Compound	Symmetry	System	measured	Functional	Calculated band gap [eV]
Cs4Ni2Ti2O9	C2	-	-	r2SCAN+U	0.70
β-magnesium arsenide	-	start: r²SCAN	Mg3As2 (cubic, Ia-3): band gap = 2.6 eV	GW (G0W0@r2SCAN)	1.97
CdI2-type germanium diiodide	P-3m1	-	band gap = 2.59 eV (optical measurement)	HSE	2.59
cubic Ba1 Be1 O4 Si1	F-43m	-	-	HSE	5.62
Pd2PtAg	P4/mmm	-	-	r²SCAN	0.00
rhombohedral Al3 N5 Zn1 Zr1	R3m	-	-	HSE	3.12
triclinic Cs3 Na2 O11 Os2	P1	-	-	r²SCAN	1.60
triclinic K1 Na3 O4 Si1	P-1	-	-	r²SCAN	4.28
demicheleite-(I) (bismuth sulfoiodide)	-	-	optical gap = 1.64 eV (optical absorption)	HSE	2.40
orthorhombic Ga1 Gd3 S6	Cmc2_1	-	-	GGA-PBE	1.55
tetragonal Be1 Mg1 Te4 Zn2	P-42m	-	-	HSEsol	2.59
rhombohedral lead fluorosilicate (PbSiF6)	R-3m	-	-	HSE	7.71